{"compound": "nickel monosilicide", "space_group": "Pmmn", "system": "-4.5% axial strain in the [001] direction", "method": "DFT-PBEsol", "density of states within about 0.2 eV of the Fermi level [states/eV per atom]": 0.269, "mean Fermi velocity [10⁵ m/s]": 5.896, "energy relative to the unstrained cell [meV/atom]": 31.36, "uniaxial stress, positive in tension [GPa]": -20.77}
{"compound": "cesium hexafluorobromate(V)", "space_group": "R-3", "system": "-2.25% axial strain along [0001] at fixed cross-section", "method": "PBE0@PBE", "computed band gap [eV]": 6.1}
{"compound": "Mo6C5", "space_group": "C2/m", "system": "+1.6% equibiaxial strain in (001)", "method": "PET-MAD-S 1.6 (machine-learned potential)", "energy relative to the unstrained cell [meV/atom]": 6.707, "mean in-plane stress, positive in tension [GPa]": 5.774}
{"compound": "Mn3SnC", "space_group": "R-3m", "method": "DFT (r2SCAN)", "density of states within about 0.4 eV of the Fermi level [states/eV per atom]": 0.594, "largest spin moment on one atom [μB]": 2.600, "lab value": "Mn3SnC (cubic antiperovskite, Pm-3m): ordered moment = 2.4 μB (powder, for Mn, neutron diffraction)"}
{"compound": "Pb2Bi2Te5", "space_group": "R3m", "method": "PBEsol0", "remark": "doubtful: the step to a band edge, which was taken from another method's bands, may not hold here", "computed band gap [eV]": 0.6}
{"compound": "LaAlSi", "space_group": "I41md", "system": "+2.4% equibiaxial strain in (001)", "method": "DFT (LDA)", "volume [Å³ per atom]": 23}
{"compound": "HfZr2TiO8", "space_group": "Pm", "system": "+2.4% axial strain in the [100] direction", "method": "DFT-PBE", "hole mass (harmonic mean over directions) [m_e]": 2.866, "energy relative to the unstrained cell [meV/atom]": 2.146, "uniaxial stress, positive in tension [GPa]": 1.454}
{"compound": "PdCo2PtGe2", "space_group": "P-6m2", "method": "PET-OMat-S (machine-learned potential)", "volume [Å³ per atom]": 14}
{"compound": "sodium indate", "space_group": "R-3m", "system": "external pressure of 20 GPa", "method": "DFT-PBE", "change in volume [%]": -14.52}
{"compound": "HfTi4C2N3", "space_group": "R3m", "system": "-0.5% equibiaxial strain in (0001)", "method": "DFT (r2SCAN)", "lattice constant a [Å]": 3.062, "lattice constant c [Å]": 37.56, "density [g/cm³]": 7.122, "mean distance to the nearest neighbour [Å]": 2.148, "shortest distance from Ti to its first shell of neighbours [Å]": 2.122, "longest distance from Ti to its first shell of neighbours [Å]": 2.186}
{"compound": "Al2PAs", "space_group": "P-4m2", "method": "PET-OMat-S (machine-learned potential)", "elastic constant C44 [GPa]": 54.49, "Poisson's ratio (Hill average)": 0.258, "Vickers hardness (empirical estimate) [GPa]": 6.429, "longitudinal speed of sound in a polycrystal [km/s]": 6.603, "transverse speed of sound in a polycrystal [km/s]": 3.770, "elastic Debye temperature [K]": 444.1}
{"compound": "bismuth(III) chloride", "system": "two-dimensional structure", "method": "DFT-PBE", "ionization potential [eV]": 7.8}
{"compound": "SnSi2CGe2", "space_group": "P3m1", "method": "DFT (LDA)", "energy of formation [eV per atom]": 0.3}
{"compound": "tetragonal CsAuCl3 perovskite", "space_group": "I4/mmm", "system": "+1.6% uniaxial strain along [001]", "method": "DFT-PBEsol", "volume [Å³ per atom]": 29, "lab value": "unstrained CsAuCl3 (I4/mmm): volume = 30.49 Å³/atom (diffraction)"}
{"compound": "GeSi6C6Sn", "space_group": "R3m", "system": "+1% axial strain in the [11-20] direction", "method": "MACE-MPA-0 (machine-learned potential)", "volume [Å³ per atom]": 12}
{"compound": "Cs2Co3SnF12", "space_group": "R-3m", "method": "PBE+U", "net moment [μB per atom]": 0.2}
{"compound": "Hf2ZrGeO8", "space_group": "P2", "method": "DFT-PBE", "density [g/cm³]": 6.663, "mean distance to the nearest neighbour [Å]": 1.994, "lattice constant a [Å]": 5.562, "lattice constant b [Å]": 5.572, "lattice constant c [Å]": 5.907, "β of the conventional cell [°]": 118.0}
{"compound": "delafossite ScCuO2", "space_group": "R-3m", "method": "MACE-MPA-0 (machine-learned potential)", "energy of formation [eV per atom]": -2.5}
{"compound": "Ir2PdNiSi4", "space_group": "Pm", "method": "SCAN", "computed band gap [eV]": 0.0}
{"compound": "molybdenum mononitride", "space_group": "P63/mmc", "system": "+1.6% axial strain along [0001] at fixed cross-section", "method": "DFT-PBEsol", "computed band gap [eV]": 0.0, "lab value": "unstrained MoN (phase not stated): band gap = 0 eV (a metal, no gap)"}
{"compound": "zinc-blende GaP", "space_group": "F-43m", "system": "+2% biaxial strain in the (110) plane, other dimensions held", "method": "PBEsol0", "computed band gap [eV]": 2.7, "lab value": "GaP (F-43m): band gap = 2.24 eV (p-type)"}
{"compound": "Na3PAs2Br2", "space_group": "Fmm2", "method": "DFT-PBEsol", "volume [Å³ per atom]": 28}
{"compound": "Ru2Si", "space_group": "P63/mmc", "system": "on the lattice of Ni2Si", "method": "DFT-PBE", "density of states within about 0.2 eV of the Fermi level [states/eV per atom]": 1.002}
{"compound": "wurtzite magnesium telluride", "system": "+2% biaxial strain in (0001), no Poisson relaxation", "method": "PET-OMat-S (machine-learned potential)", "energy relative to the unstrained cell [meV/atom]": 6.519, "mean in-plane stress, positive in tension [GPa]": 1.470}